Simulation summary

Hg2Zn2S3Se in P3m1 was studied in AM05, where its volume equals 23.2 Å³ per atom.
Within DFT-PBEsol, spinel Sn3N4 in Fd-3m is found to have a volume of 13.2 Å³ per atom.
Within DFT-r2SCAN, hexagonal ordered Sn<sub>0.5</sub>Ge<sub>0.5</sub> in P6<sub>3</sub>/mmc, No. 194 is found to have a volume of 24.1 Å³ per atom.
Within DFT-PBE, monoclinic ordered Sc<sub>0.25</sub>Ga<sub>0.5</sub>Al<sub>0.25</sub>N in Cm, No. 8 is found to have a volume of 12.2 Å³ per atom.
stannite-type Cu<sub>2</sub>MnSnS<sub>4</sub> was studied in DFT-PBEsol, where its volume equals 19.6 Å³ per atom.
monoclinic ordered Hf<sub>0.5</sub>Ti<sub>0.5</sub>O<sub>2</sub> in P2<sub>1</sub>, No. 4 was studied in DFT-PBEsol, where its volume equals 10.1 Å³ per atom.
Within PW91, Ag4Bi in Ccce (at 0.5 GPa) is found to have a volume of 22.0 Å³ per atom.
Within DFT-PBEsol, hexagonal Ba<sub>2</sub>H<sub>3</sub>NO<sub>6</sub> in P-62m, No. 189 (+2.4% equibiaxial strain in (0001)) is found to have a volume of 13.3 Å³ per atom. In experiments on unstrained Ba2H3NO6 (P-62m), the volume is 13.09 Å³/atom (150 K, diffraction).
Within DFT-PBEsol, rhombohedral ordered Sc<sub>0.8</sub>Ga<sub>0.2</sub>N in R-3m, No. 166 is found to have a volume of 10.8 Å³ per atom.
hexagonal NbSn<sub>3</sub>Te<sub>8</sub> in P-6m2, No. 187 was studied in PBE+D3(BJ), where its volume equals 28.9 Å³ per atom.
Within PET-MAD-S 1.6 (machine-learned potential), Th3Al2 in P4/mbm (+1.5% biaxial strain in the (001) plane) is found to have a volume of 27.6 Å³ per atom.
hexagonal MoSn<sub>2</sub> in P6<sub>2</sub>22, No. 180 was studied in DFT-r2SCAN, where its volume equals 19.5 Å³ per atom.